First-principles data

- MgMn2SnO6 (R3): r2SCAN calculated E_gap 0.25 eV
- Nb6CrOsRu4 (Immm): r2SCAN calculated E_gap 0.00 eV
- SrCu2GeSe4 (I-42m): TM formation energy from the elements -0.63 eV/atom
- NdRu2AsP (I4mm): WC total magnetic moment per atom 0.68 μB per atom
- calcium ferrite-type CaAl2O4, at 8 GPa: EV93 reciprocal of the direction-averaged inverse hole effective mass 1.427 m_0
- ordered GaTe0.5S0.5 (R3m), -1% uniaxial strain along [1-100]: sX-LDA calculated minimum direct band gap 1.044 eV
- VFe (P4/mmm): PBEsol density of states within about 0.2 eV of the Fermi energy 1.324 states/eV per atom, ⟨vF⟩ 2.814 10⁵ m/s, DOS spin polarization near EF 61.31 %, largest local magnetic moment (spin contribution) 0.984 Bohr magnetons [experiment: VFe (Pm-3m): ordered moment = 0.91 μB (for Fe, ordered alloy, average Fe moment)]
- chalcopyrite silver aluminum diselenide (I-42d), -0.5% uniaxial strain along [001]: PBEsol volume 24.1 Å^3/atom [experiment: unstrained AgAlSe2 (I-42d): volume = 23.83 Å³/atom (diffraction)]
- KGdTe2 (R-3m), +1.5% uniaxial strain along [1-100], other dimensions held: PBEsol largest local magnetic moment (spin contribution) 6.953 Bohr magnetons, ΔE vs. the undeformed cell 1.327 meV per atom, σ (uniaxial, tension positive) 0.802 GPa
- SrAu3Al2 (P6/mmm): PBEsol formation energy from the elements -0.59 eV/atom
- orthorhombic antiperovskite Sr3SiO: r2SCAN volume 25.8 Å^3/atom [experiment: volume = 25.54 Å³/atom (diffraction)]
- W3Pt (Pm-3n), +2% biaxial strain in the (001) plane: PET-OMAD-S (machine-learned potential) ΔE vs. the undeformed cell 22.63 meV per atom, ⟨σ∥⟩ (tension positive) 11.25 GPa
- Ti4MoPt3 (P4/mmm): r2SCAN volume 15.7 Å^3/atom
- C4H10 (P21/c), -3.6% biaxial strain in the (001) plane, other dimensions held: HSE06+D3 (remark: doubtful: two programs disagree under rVV10) reciprocal of the direction-averaged inverse hole effective mass 3.090 m_0
- Hf2Sn3S6Se4 (P3m1), at 2 GPa: HSE06+D3 a 3.662 Å, unit cell dimension c 29.25 Å, density ρ 5.971 g cm⁻³, average nearest-neighbor distance ⟨dNN⟩ 2.574 Å, minimum first-shell distance around Se 2.649 Å, longest Se–neighbour distance in the first coordination sphere 2.652 Å
- Ba2MnTeO6 (P4/mmm): MACE-MPA-0 (machine-learned potential) (remark: without LO-TO splitting) highest Γ-point phonon frequency 533 cm-1
- Zr2TiV6Mn3 (Immm), +1% uniaxial strain along [001], other dimensions held: r²SCAN+rVV10 density of states within about 0.4 eV of the Fermi energy 1.008 states/eV per atom
- Ca2Ti2SnO8 (C2/m), +1.5% uniaxial strain along [001]: r²SCAN+D3(BJ)-ATM reciprocal of the direction-averaged inverse hole effective mass 2.563 m_0, ΔE vs. the undeformed cell 1.768 meV per atom, σ (uniaxial, tension positive) 2.977 GPa
- Au3Sn (Pmmn): MACE-MPA-0 (machine-learned potential) lowest zone-center optical phonon frequency (negative if imaginary) 16.00 cm-1
- Hf5Fe4Cu (P4/mmm): HSE06 calculated E_gap 0.00 eV
- C8H20Cu2I2N4S4 (P-1), +1.5% biaxial strain in the (010) plane, other dimensions held: r²SCAN+D3(BJ)-ATM calculated E_gap 2.21 eV
- BeHg3TeS3 (Amm2): HSE06 volume 24.9 Å^3/atom
- In3AlNSb3 (P3m1): MACE-MPA-0 (machine-learned potential) (remark: without LO-TO splitting) highest Γ-point phonon frequency 489 cm-1
- Cu2VSeO3 (Cm): r²SCAN+D3(BJ) total magnetic moment per atom 0.14 μB per atom
- Ba2TaO4 (I4/mmm): MACE-MPA-0 (machine-learned potential) K0 71 GPa
- ordered CsMg0.5Zn0.5P (P-4m2): PBEsol volume 27.0 Å^3/atom
- Al3BNP3 (Cm), +1% biaxial strain in the (010) plane: r2SCAN onset of the high-absorption region (α ≥ 10/μm) 2.788 eV, reflectance (589 nm) 27.96 %, optical constant n at 589 nm 3.238, 589 nm extinction coefficient 0.138, optical constant n at 193 nm 2.165, 193 nm extinction coefficient 2.673
- Mn2HfWO8 (Cmmm): HSE06 calculated E_gap 2.07 eV
- MgPb2SnS4 (C2/m): HSE06 calculated E_gap 0.76 eV
- Mg3YLu2Ir2Au (Amm2): HSE06 calculated E_gap 0.00 eV
- Hg6S5Te (C2): Stillinger-Weber (force field) volume 26.4 Å^3/atom
- SnSi2O6 (C222): r2SCAN calculated minimum direct band gap 3.990 eV